Simulation summary

tetragonal CaCuO2 (P4/mmm), +1% uniaxial strain along [100] / r2SCAN / unit-cell parameter c 3.161 angstrom / volumetric mass density 4.822 g/cm^3 / nearest-neighbor distance averaged over all atoms 2.057 angstrom / min. Ca–1NN distance 2.477 angstrom / longest Ca–X distance (X = first-shell neighbor) 2.499 angstrom / average transverse strain -0.274 % [experiment: unstrained CaCuO2 (P4/mmm): a = 3.853, c = 3.177 Å (powder)]
SrTe (P63/mmc), at 4.5 GPa / PET-MAD-S 1.6 (machine-learned potential) (remark: without LO-TO splitting) / ω_max(Γ) 182 cm-1
PtNi2Ge3 (P4/mmm) / LDA / DOS within ~0.2 eV of EF 0.483 states/eV per atom
tetragonal Sn7Sb (I-42m), on the lattice of Sn7Ge / LDA / DOS within ~0.2 eV of EF 0.411 states/eV per atom